Simulation summary

Hf2SSe3 [P3m1], under uniaxial strain of +2.4% in the [11-20] direction; GW (G0W0@LDA); calculated band gap: 0.8 eV; vs expt.: unstrained Hf2SSe3 (alloy, P-3m1): band gap = 1.35 eV (300 K, optical absorption edge)